Computed values

Compound, Space group, Case, Method, Remark, Result, experimental value
InAl3O6 (indium aluminum oxide), R3, -, MACE-MPA-0 (machine-learned potential), -, second-order elastic constant C44 98.91 GPa; Poisson's ratio ν_H in the Hill approximation 0.272; longitudinal sound speed in the polycrystalline material 8.345 km s⁻¹; transverse elastic wave velocity in the polycrystal 4.672 km s⁻¹; Debye characteristic temperature from elastic data 726.0 K, -
Cd2Zn4S3Te3, Cm, -, Stillinger-Weber (force field), -, V/N 26 A^3/atom, -
HfZrO4 (hafnium zirconium oxide), P21/m, "(010) face, d_slab = 7.2 Å", DFT-PBE, -, IP 5.9 eV, -
KFeSe2, C2/c, "neutral K vacancy, 32-atom cell, from the pure elements", DFT-r2SCAN, -, E_f 3.3 eV, -
quaternary Heusler VFeCoAl, F-43m, "(110) face, d_slab = 6.0 Å", DFT-r2SCAN, doubtful, magnetic moment per atom 0.4 μ_B/atom, -
zinc blende GaSb, -, "(110) face, d_slab = 4.4 Å", rev-vdW-DF2, -, IP 4.9 eV, "ionisation energy = 4.76 eV (single crystal, (110) face, photoelectric threshold)"
TlInS2-II, -, "(11-20) face, d_slab = 7.7 Å", HSE06@PBE, -, EA 4.3 eV, -
hexagonal CdTe, -, "(10-10) face, d_slab = 4.0 Å", PW91, doubtful: it includes the strain energy of another functional's geometry, surface energy γ 0.2 J/m², -
cubic spinel CdIn2O4, -, -, DFT-PBE, -, arithmetic mean of the Voigt and Reuss shear moduli 44.53 GPa; Hill-averaged Young's modulus 119.5 GPa; second-order elastic constant C11 164.7 GPa; second-order elastic constant C12 106.6 GPa; second-order elastic constant C44 59.33 GPa, -
PtTe2 (platinum telluride), P-3m1, "neutral Te monovacancy, 27-site supercell, μ_Pt at the Pt-rich limit", PET-OMat-S (machine-learned potential), -, E_f 1.0 eV, -
Cd3SSeTe, P3m1, "Zn substitutional on Cd (site 6 of 6), 1/18 substitution", DFT (LDA), doubtful: it includes the strain energy of another functional's geometry, energy of substitution 0.1 eV, -
SnSiGe2, P63mc, "Nb substitutional on Sn, (0001) biaxial strain ε_∥ = +0.8% (ordered-cell indexing), 25% Nb", DFT-PBEsol, -, lattice parameter a 4.156 angstrom; length of lattice vector c 13.46 angstrom; average distance from the dopant site to its 4 nearest neighbors 2.533 angstrom; relative change in volume per atom -0.272 %, -
AlGaTeSe, P3m1, -, B3PW91, -, computed band gap 1.8 eV, -
Al5PAs4, R3m, -, WC, -, computed largest spacing between adjacent energy levels near the Fermi level 1.357 eV; computed energy of the lowest unoccupied state relative to the highest occupied state 1.357 eV, -
ZrTiSi4, Amm2, "(010) surface, 3.6 Å film", DFT-PBEsol, -, workfunction 4.4 eV, -
MoTeSe, C2/m, "free-standing 2D crystal, 2 monolayers", r2SCAN+D3(BJ), -, EA 3.9 eV, -
AlGaO3, R-3, "(0001) surface, 17.7 Å film", HSE06@PBE, -, IP 7.9 eV, -
intermetallic Nb3W2Mo, P3m1, "(11-20) face, d_slab = 4.6 Å", DFT (LDA), doubtful: it includes the strain energy of another functional's geometry, surface energy γ 2.9 J/m², -
BiSbSe2Te, R3m, -, DFT-PBEsol, -, computed E_g^dir 0.274 eV, "BiSbSe2Te (tetradymite solid solution, R-3m): band gap = 0.3 eV (77 K, scanning tunneling spectroscopy)"
intermetallic CoNi3, P63/mmc, "(0001) face, d_slab = 4.0 Å", WC, -, magnetic moment per atom 0.9 μ_B/atom, -
TiNbSi2 (titanium niobium silicide), Cmmm, -, PET-OMAD-S (machine-learned potential), -, V/N 15 A^3/atom, -
Si2CGe, P-4m2, "Ga substitutional on Si, x_Ga = 25%", DFT-PBEsol, -, density of states within about 0.4 eV of the Fermi energy 0.142 states/eV per atom, -
BaSrCl4, P4/mmm, -, HSE06@PBE, -, computed band gap 6.5 eV, -
TaHfSe4 (tantalum hafnium selenide), P-6m2, "As substitutional on Se (next to 3 Hf), 1/16 substitution", PET-MAD-S 1.6 (machine-learned potential), doubtful: it includes the strain energy of another functional's geometry, energy of substitution 2.1 eV, -